DFT results

crystal & symmetry & system & experiment & method & remark & result \\
\hline
La2Rh & Pnma & - & - & DFT (r2SCAN) & - & formation energy -0.61 eV atom⁻¹ \\
RbHfF$_5$ & P2$_1$/c, #14 & - & - & r2SCAN+rVV10 & - & shear modulus 18 GPa; elastic modulus 49 GPa \\
ZrW7 & P4/mmm & spin-orbit: if heavy & - & Ziman's formula (on r2SCAN's electron-phonon coupling, with PBEsol's spin-orbit correction) & - & r2SCAN phonon-limited temperature coefficient of resistivity α at 300 K with any correction for spin-orbit coupling 0.369 % per K \\
tribarium tungstate & Fm$\bar{3}$m, #225 & - & - & r2SCANh & without LO-TO splitting & maximum zone-center phonon frequency (no LO-TO splitting) 865 cm⁻¹ \\
calcite-type scandium borate & R$\bar{3}$c, #167 & temperature: 300 & thermal conductivity = 23 W/(m K) (along c, 300 K, absolute steady-state longitudinal heat flow) & hybrid DFT (HSE06) & - & HSE06 κ$_{ph}$(300 K) along the crystallographic c axis from the Peierls–Boltzmann equation 17.70 W/(m K) \\
AuIn3O6 & P-1 & - & - & hybrid DFT (HSE06) & - & calculated VBM–CBM gap 2.58 eV \\
CaTiO3 & R-3c & - & CaTiO3 (perovskite, Pnma): refractive index = 2.34 (at 589 nm), size of the birefringence = 0.017 (at 589 nm) & HSE06, on the structure from B3LYP, of the electrons alone, at long wavelengths & - & refractive index from the HSE06 hybrid functional 2.246; HSE06 birefringence 0.017 \\
Sc$_4$Ni$_3$Ga & Im$\bar{3}$m, #229 & - & - & r2SCAN, from the Fermi surface & - & average Drude plasma frequency 4.80 eV \\
CdAl4Sb4S & R3m & - & - & r2SCAN+rVV10 with the gap of HSE06, with independent particles & - & k$_{film}$(633 nm) 0.10; real part of the film's complex refractive index at 633 nm 3.34 \\
titanium dioxide-II & - & - & TiO2 (phase not stated): thermal conductivity = 12.6 W/(m K) (along c, 309 K); TiO2 (rutile, P42/mnm): thermal conductivity = 9 W/(m K) (in the basal plane, 273 K) & DFT (r2SCAN) & - & r2SCAN phonon thermal conductivity in the a direction at 300 K from Boltzmann transport theory 8.03 W/(m K); lattice thermal conductivity along the b axis at 300 K (BTE, r2SCAN) 5.61 W/(m K); c-axis lattice thermal conductivity at 300 K from the Boltzmann transport equation with r2SCAN 9.09 W/(m K); r2SCAN BTE mean free path Λ$_{50}$ at 50% thermal conductivity accumulation at 300 K 21.2 nm; κ$_L$ (avg., isotopically pure, 300 K, r2SCAN-BTE) 7.63 W/(m K); four-phonon contribution to the total scattering rate of heat-carrying phonons at 300 K (BTE, r2SCAN) 6.5 % \\
Zn$_3$Hf$_2$O$_7$ & Cmc2$_1$, #36 & - & - & hybrid DFT (HSE06) & - & calculated minimum direct energy gap 4.34 eV; ρ 8.08 g/cm3; energy relative to competing phases 107 meV atom⁻¹ \\
(01$\bar{1}$) P$_4$O$_7$S surface & P$\bar{1}$, #2 & - & - & r2SCAN+rVV10 & - & IP 7.06 eV \\
MnCo$_4$Ga$_5$ & P4/mmm, #123 & - & - & DFT (r2SCAN) & - & formation energy -0.18 eV atom⁻¹ \\
Ba8CuIn2 & C2/m & - & - & r2SCAN+rVV10 & - & bulk modulus 15 GPa \\
Cu$_2$ZnSnTe$_2$Se$_2$ & C2, #5 & - & - & r2SCAN+rVV10 & without scattering by electrons & r2SCAN phonon thermal conductivity in the a direction at 300 K from Boltzmann transport theory 6.80 W/(m K); lattice thermal conductivity along the b axis at 300 K (BTE, r2SCAN) 7.09 W/(m K); c-axis lattice thermal conductivity at 300 K from the Boltzmann transport equation with r2SCAN 7.21 W/(m K); κ$_L$ (avg., isotopically pure, 300 K, r2SCAN-BTE) 7.05 W/(m K); κ$_L$ along the highest-κ direction at 300 K (r2SCAN, BTE) 7.25 W/(m K) \\
Zr$_3$MnOs$_2$ & P4/mmm, #123 & - & - & r2SCAN, with independent particles & - & k$_{film}$(193 nm) 2.77; real part of the film's complex refractive index at 193 nm 1.55; film thickness required to reach an optical density of 3 at 193 nm 39 nm \\